* Be2SnGeP4 [I-4]: PET-OMAD-S (machine-learned potential) volume 18 Å^3/atom
* 2H-BaNiO3 [P63/mmc]: r²SCAN volume 13 Å^3/atom [measured: volume 13.20 Å³/atom (diffraction)]
* Nb6PtGa [I4/mmm]: GGA-PBEsol volume 17 Å^3/atom
* V2GeO6 [C2/m]: r²SCAN volume 10 Å^3/atom
* Cs2K4I5Br [Amm2]: GGA-PBEsol volume 47 Å^3/atom
* GdY2Ag3In3 [Amm2]: PET-OMat-S (machine-learned potential) volume 24 Å^3/atom
* LaYMg4Cd2 [P4/mmm]: SevenNet-0 (machine-learned potential) volume 24 Å^3/atom
* In4AlPAs4 [I-4m2]: PET-MAD-S 1.6 (machine-learned potential) volume 27 Å^3/atom
* KScSeTe [R3m]: GGA-PBEsol volume 28 Å^3/atom
* CoNiCu3 [Cm]: GGA-PBEsol volume 11 Å^3/atom
* body-centered cubic Sr: PET-OMAD-S (machine-learned potential) volume 51 Å^3/atom [measured: Sr (Fm-3m): volume 56.32 Å³/atom (diffraction)]
* Ca3Y3P3Te2S [Cm]: HSE volume 26 Å^3/atom
* CuGeAsS [R3m]: SevenNet-0 (machine-learned potential) volume 20 Å^3/atom
* Zn2OS [I-42d]: HSE volume 15 Å^3/atom
* ScHfIr2 [Immm]: r²SCAN volume 17 Å^3/atom
* Sr3AuIn3Ge2 [P-62m]: r²SCAN volume 26 Å^3/atom
* TiSe [Cmme]: rev-vdW-DF2 (remark: doubtful: it relaxed to a cell whose proportions differ from the given one's by over 8%) volume 18 Å^3/atom [measured: TiSe (P63/mmc): volume 17.06 Å³/atom (diffraction)]
* KInTe2 [I-42d]: HSE volume 42 Å^3/atom [measured: KInTe2 (I4/mcm): volume 33.53 Å³/atom (diffraction)]
* HfPdNiAl [P-6m2]: r²SCAN volume 16 Å^3/atom
* MgZn3Se2S2 [Cmm2]: B1WC volume 22 Å^3/atom
* TiNb [P4/nmm]: GGA-PBEsol volume 17 Å^3/atom
* Y3Sc2AlIn2N8 [P2/m]: mBEEF volume 13 Å^3/atom
* Zn6InGa8 [R-3]: GGA-PBEsol volume 17 Å^3/atom
* Hf6Re2WPt3 [Cmmm]: PET-OMat-S (machine-learned potential) volume 18 Å^3/atom
* ZrNbFe2P2 [Pmn2_1]: r²SCAN volume 13 Å^3/atom
* HfZrSn [P4/nmm]: MACE-MPA-0 (machine-learned potential) volume 23 Å^3/atom
* IrPS3Se [C2/m]: MACE-MPA-0+D3(BJ) (machine-learned potential) volume 21 Å^3/atom
* Ti2RhSi2 [P4/mbm]: MACE-MPA-0 (machine-learned potential) volume 15 Å^3/atom
* Sc3Mo4 [I4/mmm]: r²SCAN volume 19 Å^3/atom
* V3PO7 [R3m]: GGA-PBEsol volume 11 Å^3/atom
* MnCoGe [P63/mmc]: GGA-PBEsol volume 12 Å^3/atom
* Ga6NP4As [R3]: GFN1-xTB (tight binding) volume 21 Å^3/atom